Calculated properties

| Formula | Symmetry | System | Functional | Remark | Result | lab value |
|---|---|---|---|---|---|---|
| Nb₂WMo | Pmm2 | - | PBE | - | DOS within ~0.2 eV of E_F 0.625 states/eV per atom | - |
| Sc₅N₄P | C2/m | -0.5% strain applied along the [010] axis | PBE | - | d_max from P to its first coordination shell 2.565 Å; mean ε_trans 0.151 % | - |
| wurtzite aluminium antimonide | - | +0.75% equibiaxial strain in (0001) | PBE0 | - | calculated bandgap energy 2.13 eV | unstrained AlSb (zincblende, F-43m): band gap 1.62 eV |
| wurtzite cadmium(II) sulfide | P6₃mc | +2.4% equibiaxial strain in (0001) | PET-MAD-S 1.6+D3(BJ) (machine-learned potential) | - | average volume per atom 25.5 A^3/atom | unstrained CdS (P63mc): volume 25.12 Å³/atom (diffraction) |
| Li₄ScCo₃O₈ | R3̄m | - | r2SCAN | - | largest on-site spin moment 0.000 Bohr magnetons | - |
| MgZn₅Se₃Te₃ | P3m1 | - | HSEsol | - | calculated direct gap E_g,dir 1.543 eV | - |
| LiOH | P4/nmm | +2% biaxial strain in the (001) plane, other dimensions held | PBE+D3(BJ) | - | lowest optical phonon frequency at Γ (imaginary shown as negative) 286.6 cm⁻¹; direction-averaged optical dielectric constant 2.343; n_∞ (orientational average) 1.531; optical anisotropy Δn (n_e − n_o) -0.041 | unstrained LiOH (P4/nmm): refractive index 1.464 (at 589 nm) |
| NiAs-type RhBi | - | - | PBEsol | - | average volume per atom 21.8 A^3/atom | volume 20.55 Å³/atom (diffraction) |
| VNiI₂F | C2/m | - | LDA | - | net magnetic moment μ 0.00 Bohr magnetons per atom | - |
| FeCo₂Ni | P4/mmm | +1% equibiaxial strain in (100) | PBE | - | DOS within ~0.2 eV of E_F 0.876 states/eV per atom; average electron speed at the Fermi level 3.163 10⁵ m/s; spin polarization near the Fermi level -60.36 %; largest on-site spin moment 2.651 Bohr magnetons | - |
| KAsO₂ (potassium metaarsenite) | Pbcm | -2% equibiaxial strain in (100) | PW91 | - | average volume per atom 19.0 A^3/atom | unstrained KAsO2 (Pbcm): volume 18.03 Å³/atom (diffraction) |
| MgHgAl₄O₈ | F4̄3m | - | PBEsol | - | static dielectric constant 9.8 | - |
| GeSi₂O₆ | C2 | -2.4% strain applied along the [100] axis | LDA | - | calculated bandgap energy 4.47 eV | - |
| TaVH | Cm | +1.5% equibiaxial strain in (001) | PBEsol | - | DOS within ~0.2 eV of E_F 0.595 states/eV per atom; average electron speed at the Fermi level 4.676 10⁵ m/s; E(ε) − E(0) 2.302 meV per atom; average in-plane stress (tensile positive) 2.437 GPa | - |
| AuAgCu₂ | P4/mmm | - | EAM (force field) | - | modulus of rigidity (Hill average) 28.18 GPa; VRH Young's modulus 78.67 GPa; c11 174.4 GPa; c12 101.4 GPa; c13 123.3 GPa; c33 122.1 GPa | - |
| HfZrMoN₃ | P3m1 | - | PBE+D3(BJ)-ATM+SOC | - | average volume per atom 11.3 A^3/atom | - |
| RuCoSi₄ | R3̄m | under 8 GPa pressure | PBE | - | calculated bandgap energy 0.00 eV | - |
| Ta (elemental tantalum) | Im3̄m | - | MS2 | - | DOS within ~0.2 eV of E_F 1.294 states/eV per atom; average electron speed at the Fermi level 6.167 10⁵ m/s | - |
| wurtzite cuprous iodide | - | - | PBE | doubtful | direction-averaged optical dielectric constant 6.185; n_∞ (orientational average) 2.487 | CuI (F-43m): electronic permittivity 4.84; CuI (cubic, F-43m): refractive index 2.346 (at 589 nm) |
| Ta₃FeS₆ | P6₃22 | spin polarization neglected | r2SCAN | doubtful: it includes the strain energy of another functional's geometry | energy difference E − E(FM start) 144.3 meV per Fe atom | - |
| Ti3Co3Ge2Si | P-6 | - | MACE-MPA-0 (machine-learned potential) | - | modulus of rigidity (Hill average) 71.91 GPa; VRH Young's modulus 190.5 GPa; c11 252.2 GPa; c12 123.6 GPa; c13 157.3 GPa; c33 249.7 GPa | - |
| HfSnS₄ | P3m1 | - | rev-vdW-DF2 | - | calculated direct gap E_g,dir 1.665 eV | - |
| HfMn₆Sn₆ | P6/mmm | - | PBEsol | - | a-axis length 5.315 Å; lattice parameter c 8.813 Å; density ρ 9.398 g/cm³; average nearest-neighbor distance 2.699 Å | a = 5.449, c = 8.977 Å (300 K, neutron powder diffraction) |
| Pb₂ZrRuO₆ | C2/m | - | MS2 | - | net magnetic moment μ 0.20 Bohr magnetons per atom | - |